First-principles data

With vdW-DF, we obtain for VCuNi (space group P-6m2) (on the lattice of VPtNi) a calculated bandgap of 0.00 eV.

Calculations on Nb3Bi (space group Pm-3n) with HSEsol yield a calculated bandgap of 0.00 eV. When it is measured, the band gap is 0 eV (A15, a metal, no gap).

With HSE12s+SOC, we obtain for Ti4AgSiN2 (space group P-6m2) a calculated bandgap of 0.00 eV.

With HSE06+D3, we obtain for LuScS2Br2 (space group Pmm2) a calculated bandgap of 3.34 eV.

With GW (G0W0 from r2SCAN), we obtain for HfSSe (space group Pnma) a calculated bandgap of 1.56 eV.

Calculations on SrPbF6 (space group R-3m) with PBEsol yield a calculated bandgap of 2.85 eV.

With HSE06, we obtain for CsRbV2N4 (space group F-43m) (+1% uniaxial strain along [110]) a calculated bandgap of 1.28 eV.

Calculations on Be3PbS3Se (space group P3m1) with B3LYP yield a calculated bandgap of 1.19 eV.

Calculations on Y2ZnIn (space group Fm-3m) (+1.5% biaxial strain in the (110) plane, other dimensions held) with LDA yield a calculated bandgap of 0.00 eV.

Calculations on InGa3As4 (space group Pmm2) with r2SCANh yield a calculated bandgap of 1.10 eV. In the lab, In0.25Ga0.75As (alloy, F-43m) shows a band gap of 1.18 eV (film, strained on GaAs, optical measurement).

With WC, we obtain for MgZnSe2 (space group Pmn21) a calculated bandgap of 1.68 eV.

Calculations on ZrPtSTe3 (space group Pm) with MS-PBEl yield a calculated bandgap of 0.00 eV.

Calculations on BeLiVO4 (space group I-4) (+1.5% biaxial strain in the (100) plane) with HSE06 yield a calculated bandgap of 5.27 eV.

With HLE17, we obtain for Sr4GeS5 (space group I4) (at 2 GPa) a calculated bandgap of 3.37 eV.

Calculations on CsAgSn2O3 (space group C2) with HSE06 yield a calculated bandgap of 1.87 eV.

Calculations on Al3B2NAs4 (space group R3m) with SOGGA yield a calculated bandgap of 0.00 eV.

Calculations on Zr3SiO8 (space group I-42m) (on the lattice of Zr3GeO8) with PBEsol yield a calculated bandgap of 3.92 eV.

Calculations on SrPd2SiP (space group I4mm) with HSE06 yield a calculated bandgap of 0.00 eV.

With HSEsol, we obtain for 2H-WSe2 a calculated bandgap of 1.43 eV. Measurements on it find a band gap of 1.2 eV (2H, bulk, indirect).

With GW (G0W0 from HSE06), we obtain for Sr2PtO4 (space group Cmmm) a calculated bandgap of 3.41 eV.

Calculations on Hf2CO (space group P4/nmm) with HSE06 yield a calculated bandgap of 0.00 eV.

Calculations on CaGe4O9 (space group C2) (+1% biaxial strain in the (010) plane, other dimensions held) with PBE0-1/3 yield a calculated bandgap of 6.63 eV.

Calculations on Zn2TeS (space group P1) with HSE06+D3(BJ) yield a calculated bandgap of 2.01 eV. In the lab, ZnS0.5Te0.5 (alloy) shows a band gap of 2.36 eV.

Calculations on Mg3CdTe4 (space group P-43m) (-1.5% uniaxial strain along [111], other dimensions held) with HSE06 yield a calculated bandgap of 2.69 eV. When Mg3CdTe4 (alloy, F-43m) is measured, the band gap is 2.8 eV (film).

Calculations on LiCd2InSe2S2 (space group Fmm2) with HSE12 yield a calculated bandgap of 2.59 eV.

Calculations on CuGaCl4 (space group I-4) with PBEsol yield a calculated bandgap of 2.06 eV.

Calculations on RbLaSeTe (space group R3m) (on the lattice of CsLaSeTe) with HSE06 yield a calculated bandgap of 2.48 eV.

With HSEsol, we obtain for WSi2C3 (space group P3m1) a calculated bandgap of 0.00 eV.

Calculations on Mg6Zn2N (space group Fm-3m) with HISS yield a calculated bandgap of 0.00 eV.

With HSE06, we obtain for CsMg4Sb3 (space group P4/mmm) (at 2 GPa) a calculated bandgap of 1.29 eV.

With HSE06, we obtain for Al5Sb3Se3 (space group Pmm2) a calculated bandgap of 1.50 eV.

With N12-SX, we obtain for VMo (space group Cmmm) a calculated bandgap of 0.00 eV.